Computed values

| Crystal | Symmetry | Case | Theory | Result | experimental value |
|---|---|---|---|---|---|
| Co | Fm-3m | - | DFT (PBEsol) | lattice constant a 3.469 angstrom; crystal density 9.380 g/cm^3; mean nearest-neighbor separation 2.453 angstrom; min. internuclear distance 2.453 angstrom | a = 3.55 Å (fcc (β), 293 K), density 8.8 g/cm³ (fcc, 298 K) |
| W4GeSi7 | Amm2 | - | DFT (PBE) | lattice constant a 3.246 angstrom; lattice parameter b 6.495 angstrom; lattice parameter c 15.85 angstrom | - |
| Cs2PdI2Br4 | I4/mmm | - | DFT (r2SCAN) | lattice constant a 8.567 angstrom; lattice parameter c 9.017 angstrom; crystal density 4.745 g/cm^3; mean nearest-neighbor separation 2.851 angstrom; mean Cs–neighbor distance (8 nearest neighbors) 3.818 angstrom | a = 8.49, c = 9.085 Å |
| LaNi₂Ge₂ | I4/mmm, no. 139 | - | DFT (PBEsol) | lattice constant a 4.157 angstrom; lattice parameter c 9.769 angstrom; crystal density 7.900 g/cm^3; mean nearest-neighbor separation 2.533 angstrom; min. internuclear distance 2.365 angstrom | a = 4.186, c = 9.904 Å (ThCr2Si2-type body-centred tetragonal, 300 K, powder XRD) |
| WMoGeSi₃ | P4mm, no. 99 | +2% biaxial strain in the (001) plane | DFT (LDA) | lattice constant a 3.277 angstrom; lattice parameter c 7.825 angstrom | - |
| Nb₂W₂Mo | C2/m, no. 12 | - | DFT (LDA) | lattice constant a 13.03 angstrom; lattice parameter b 4.475 angstrom; lattice parameter c 2.745 angstrom; crystal density 13.61 g/cm^3; mean nearest-neighbor separation 2.692 angstrom; cell angle beta (conventional cell) 97.94 ° | - |
| MgHgSe₂ | P3m1, no. 156 | - | DFT (LDA) | lattice constant a 4.243 angstrom; lattice parameter c 6.837 angstrom; crystal density 5.965 g/cm^3; mean nearest-neighbor separation 2.572 angstrom; min. internuclear distance 2.553 angstrom | - |
| Pt₂GeSi | - | slab model of the (010) surface, ≈12-Å-thick layer, indices in the ordered crystal's lattice basis | DFT (PBEsol) | lattice constant a 3.652 angstrom; lattice parameter b 5.662 angstrom; mean nearest-neighbor separation 2.408 angstrom; vertical height h between the lowest and highest atoms 10.57 angstrom | - |
| WMoN₂ | P6₃/mmc, no. 194 | Mn substitutional on W (Mn_W), 1 of 8 replaced | DFT (PBE) | lattice constant a 2.853 angstrom; lattice parameter c 11.50 angstrom; mean dopant-site bond length (CN = 6) 2.226 angstrom; volume change per atom -0.659 % | - |
| Ce₂YO₃ | P3̄m1, no. 164 | - | DFT (PBEsol) | lattice constant a 3.419 angstrom; lattice parameter c 8.525 angstrom | - |
| Sr2MgReO6 | Fm-3m | N substituting for O, 1 in 24 | DFT (PBE) | lattice constant a 7.966 angstrom; mean dopant-site bond length (CN = 2) 1.948 angstrom; volume change per atom 0.331 % | - |
| ZrAlB₄ | Pmmm, no. 47 | Hf substitutional on Zr (Hf_Zr), 1-in-4 substitution, +1% biaxial epitaxial strain on (001), i.e. {10-10} referred to the hexagonal parent cell | DFT (PBE) | lattice constant a 3.143 angstrom; lattice parameter b 3.458 angstrom; lattice parameter c 5.290 angstrom; mean dopant-site bond length (CN = 12) 2.492 angstrom; volume change per atom -0.169 % | - |
| Fe₇Co₅Ni₂ | Cmmm, no. 65 | - | DFT (PBE) | lattice constant a 4.018 angstrom; lattice parameter b 28.13 angstrom; lattice parameter c 2.858 angstrom; crystal density 8.255 g/cm^3; mean nearest-neighbor separation 2.456 angstrom; mean Ni–neighbor distance (14 nearest neighbors) 2.633 angstrom | - |
| lanthanum yttrium oxide | P3̄m1, no. 164 | N substitutional on O (N_O) (next to 4 Y), 1 of 18 replaced | DFT (LDA) | lattice constant a 3.762 angstrom; lattice parameter c 11.67 angstrom; mean dopant-site bond length (CN = 4) 2.256 angstrom; volume change per atom 0.568 % | - |
| InGa2N3 | P63mc | Ti substituting for In, 1 in 6 | DFT (PBEsol) | lattice constant a 3.279 angstrom; lattice parameter c 16.20 angstrom; mean dopant-site bond length (CN = 4) 1.926 angstrom; volume change per atom -0.831 % | - |
| CuAu-ordered Ga2AsSb | P-4m2 | - | DFT (PBEsol) | lattice constant a 4.174 angstrom; lattice parameter c 5.911 angstrom | - |
| arsenic(III) selenide | - | I substitutional on Se (I_Se) (site 1 of 3) in a sheet, 16.7% I doping | DFT (PBEsol) | lattice constant a 3.721 angstrom; lattice parameter b 9.873 angstrom; vertical height h between the lowest and highest atoms 5.375 angstrom; average distance from the impurity site to its closest neighbour 3.012 angstrom; areal strain based on area per atom 5.314 % | - |
| ScAl₃O₆ | R3, no. 146 | Co substitutional on Sc (Co_Sc), 1 of 4 replaced | DFT (PBEsol) | lattice constant a 4.887 angstrom; lattice parameter c 13.18 angstrom; mean dopant-site bond length (CN = 6) 1.956 angstrom; volume change per atom -1.716 % | - |
| NbWSe₃Te | P3m1, no. 156 | Sb substitutional on Se (Sb_Se) (site 3 of 3), biaxial ε_∥ = -1% on (0001), doping level 1/12 | rev-vdW-DF2 | lattice constant a 3.401 angstrom; lattice parameter c 13.15 angstrom; mean dopant-site bond length (CN = 3) 2.771 angstrom; volume change per atom -0.279 % | - |
| Ti₄Ge₃Si₅ | C2, no. 5 | - | DFT (r2SCAN) | lattice constant a 4.870 angstrom; lattice parameter b 8.384 angstrom; lattice parameter c 8.616 angstrom; cell angle beta (conventional cell) 90.02 ° | - |
| FeB-type zirconium monosilicide | - | - | DFT (PBEsol) | lattice constant a 6.949 angstrom; lattice parameter b 3.774 angstrom; lattice parameter c 5.280 angstrom; crystal density 5.723 g/cm^3; mean nearest-neighbor separation 2.589 angstrom; min. internuclear distance 2.458 angstrom | a = 6.993, b = 3.784, c = 5.3 Å (powder, Debye-Scherrer XRD, on the paper's own axes), density 5.56 g/cm³ (B27 orthorhombic) |
| BaMoO₃ | Cmmm, no. 65 | Sc substitutional on Mo (Sc_Mo), ε_biaxial = +2%, strain plane (110) in the ordered-cell basis, Sc doping level 25% | DFT (PBEsol) | lattice constant a 5.644 angstrom; lattice parameter b 5.786 angstrom; lattice parameter c 4.091 angstrom; mean dopant-site bond length (CN = 6) 2.091 angstrom; volume change per atom 1.256 % | - |
| ScAuSi | P6̄m2, no. 187 | Ti substitutional on Sc (Ti_Sc) (site 1 of 2), 25% Ti doping | DFT (r2SCAN) | lattice constant a 4.218 angstrom; lattice parameter c 6.715 angstrom; mean dopant-site bond length (CN = 14) 2.948 angstrom; volume change per atom -2.608 % | - |
| face-centered cubic copper | - | - | DFT (PBE) | lattice constant a 3.625 angstrom; crystal density 8.860 g/cm^3; mean nearest-neighbor separation 2.563 angstrom; mean Cu–neighbor distance (12 nearest neighbors) 2.563 angstrom | a = 3.615 Å (291 K, X-ray diffraction), density 8900 kg/m³ (300 K) |
| SrMg₂Ag | P4/mmm, no. 123 | - | DFT (PBEsol) | lattice constant a 3.499 angstrom; lattice parameter c 8.292 angstrom; crystal density 3.993 g/cm^3; mean nearest-neighbor separation 3.052 angstrom; mean Mg–neighbor distance (5 nearest neighbors) 2.930 angstrom | - |
| In₄PAsSb₂ | Cm, no. 8 | Si substitutional on Sb (Si_Sb) (site 2 of 2), ε_biaxial = +3%, strain plane (001) in the ordered-cell basis, Si doping level 25% | DFT (PBEsol) | lattice constant a 15.15 angstrom; lattice parameter b 4.552 angstrom; lattice parameter c 7.260 angstrom; mean dopant-site bond length (CN = 4) 2.609 angstrom; volume change per atom -3.211 % | - |
| InAlSb₂ | R3m, no. 160 | Mg substitutional on In (Mg_In), 1 of 7 replaced | DFT (PBE) | lattice constant a 4.521 angstrom; lattice parameter c 22.35 angstrom; mean dopant-site bond length (CN = 4) 2.786 angstrom; volume change per atom -0.562 % | - |
| Ni₃Cd₃S₄ | Pm, no. 6 | P substitutional on S (P_S) (next to 1 Ni), 12.5% P doping | DFT (PBEsol) | lattice constant a 6.965 angstrom; lattice parameter b 3.931 angstrom; lattice parameter c 7.427 angstrom; average distance from the impurity site to its closest neighbour 2.103 angstrom; volume change per atom 0.353 % | - |
| zinc-blende gallium antimonide | - | - | DFT (LDA) | lattice constant a 6.057 angstrom; crystal density 5.724 g/cm^3; mean nearest-neighbor separation 2.623 angstrom; min. internuclear distance 2.623 angstrom | a = 6.095 Å (diamond-like), density 5610 kg/m³, or 5.61 g/cm³ (zincblende, 298 K) |
| Ga₄SnSiO₁₀ | Amm2, no. 38 | N substitutional on O (N_O) (site 2 of 6), 5% N doping | DFT (PBEsol) | lattice constant a 10.00 angstrom; lattice parameter b 3.609 angstrom; lattice parameter c 9.864 angstrom; mean dopant-site bond length (CN = 3) 1.931 angstrom; volume change per atom 1.274 % | - |
| Zn4SeTe3 | Amm2 | - | DFT (r2SCAN) | lattice constant a 4.248 angstrom; lattice parameter b 8.494 angstrom; lattice parameter c 12.00 angstrom | - |
| CuSnO₂ | P4mm, no. 99 | Ga substitutional on Cu (Ga_Cu), 25% Ga doping | rev-vdW-DF2 | lattice constant a 3.860 angstrom; lattice parameter c 4.328 angstrom; mean dopant-site bond length (CN = 4) 1.930 angstrom; volume change per atom 0.958 % | - |